formula; space group; case; measured; method; remark; result
C6 N6 O3; P2₁, No. 4; -; -; HSE06+D3; -; calculated Eg (direct) 4.048 eV
FeC4O4; Ibam; -2% uniaxial strain along [100]; -; rev-vdW-DF2; -; calculated Eg (direct) 2.031 eV
Sc4 Sn1 Te7; P-3m1, No. 164; -; -; HSE; -; calculated Eg (direct) 1.362 eV
chalcopyrite copper aluminum sulfide; -; -; band gap 3.35 eV; LDA; -; calculated Eg (direct) 1.836 eV
half-Heusler TiPtGe; -; -; -; LDA; -; calculated Eg (direct) 1.793 eV
MgCd2Hg2Te5; Imm2; +4.5% biaxial strain in the (001) plane; -; evGW0@r2SCAN; -; calculated Eg (direct) 0.747 eV
Na1 Sb1 Te2; C2/c, No. 15; -; Na1 Sb1 Te2 (alloy, Fm-3m): band gap 0.47 eV; TASK; doubtful: the result may owe much to the strain of another method's geometry; calculated Eg (direct) 0.237 eV
C12O12Ru4S4; I-43m; -; -; HSE; -; calculated Eg (direct) 3.601 eV
Ga6P2AsSb3; P3m1; +1% biaxial strain in the (0001) plane; -; HSE; -; "calculated Eg (direct) 0.256 eV; strain energy Es 2.055 meV atom⁻¹; mean in-plane stress (negative in compression) 1.437 GPa"
Cl6 N1 S2 Sb1; Immm, No. 71; -; -; HSE06+D3; -; calculated Eg (direct) 3.042 eV
CH₃N₃O₂S; P-1, No. 2; -; -; HISS; -; calculated Eg (direct) 6.522 eV
MgZn3STe3; Amm2; +2% uniaxial strain along [100]; -; TPSSh; -; calculated Eg (direct) 1.276 eV
Se1 Te2; R3m, No. 160; +1.2% biaxial strain in the (0001) plane; -; M05-2X; -; calculated Eg (direct) 2.674 eV
C₆H₆AlIO₂; P-1, No. 2; -; -; HSE06+D3; -; calculated Eg (direct) 4.215 eV
As2 Ge2 Te5; P-3m1, No. 164; +1.5% uniaxial strain along [0001], other dimensions held; -; r2SCAN+rVV10; -; calculated Eg (direct) 0.444 eV
Ir1 Li1 O6 Si2; R3, No. 146; -; -; MS2; -; calculated Eg (direct) 3.148 eV
GeS2; P42/nmc; -; -; r2SCAN0; -; calculated Eg (direct) 3.571 eV
Fr2 H4 Ni1; I4/mmm, No. 139; at 4.5 GPa; -; DD-RSH-CAM; -; "calculated Eg (direct) 4.419 eV; median photon energy hν for optical transitions 11.64 eV"
C₄H₅N₂O₃P; P2₁/c, No. 14; at 4 GPa; -; M05-2X; -; calculated Eg (direct) 6.758 eV
F4 K1 La1; P4/mmm, No. 123; on the lattice of LaAgF4; -; r²SCAN; -; calculated Eg (direct) 7.544 eV
Cd1 Cl6 Ti1; R-3, No. 148; -; -; LDA+SOC; -; calculated Eg (direct) 1.746 eV
CH4N2O; Pnma; -; -; PBE0; -; calculated Eg (direct) 7.642 eV
Ag1 Ba1 Bi1 Sr1; F-43m, No. 216; -; -; r2SCAN+rVV10; doubtful; calculated Eg (direct) 0.713 eV
β-quartz silicon dioxide; -; -; SiO2 (P42/mnm): optical gap 8.75 eV (single crystal, 290 K, optical absorption threshold); GW (G₀W₀@HSE06); -; calculated Eg (direct) 9.461 eV
CuPN2; I-42d; -0.8% biaxial strain in the (100) plane; -; HSE; -; "calculated Eg (direct) 3.727 eV; strain energy Es 1.506 meV atom⁻¹; mean in-plane stress (negative in compression) -2.898 GPa"
Ag1 B2 Li1 S4; I-4, No. 82; +2.25% shear strain between [110] and [001]; -; TPSSh; -; calculated Eg (direct) 3.240 eV
Cu2ZnSiS4; Pc; -; Cu2ZnSiS4 (wurtz-stannite, Pmn21): smallest direct gap 3.48 eV (single crystal, E parallel to c, extrapolated to 0 K, piezoreflectance); GW (G₀W₀@r2SCAN); -; calculated Eg (direct) 2.656 eV
C4H8N2O2Se; P-1; -0.5% biaxial strain in the (010) plane; -; DD-r2SCANH; -; calculated Eg (direct) 5.003 eV
Pt4 S7 Se3 Zr1; P3m1, No. 156; +1.6% biaxial strain in the (0001) plane, other dimensions held; -; HSE; -; calculated Eg (direct) 1.159 eV
Mo1 S4 W1; Cm, No. 8; -; Mo1 S4 W1 (alloy, P63/mmc): smallest direct gap 1.92 eV (80 K, reflectance); HSEsol; -; calculated Eg (direct) 2.139 eV
Ga2 O6 Sr3; I4/mmm, No. 139; -; -; GGA-PBEsol; -; calculated Eg (direct) 1.974 eV
Mo3WO12; Cm; -; -; HSE; -; calculated Eg (direct) 2.979 eV